Simulation summary

[r2SCAN+rVV10] super-Cmcm InSb: formation energy per atom = -0.1 eV atom⁻¹; vs measured: InSb (F-43m): formation enthalpy = -31 kJ/mol, or -0.16 eV/atom (298 K, thermochemical tables)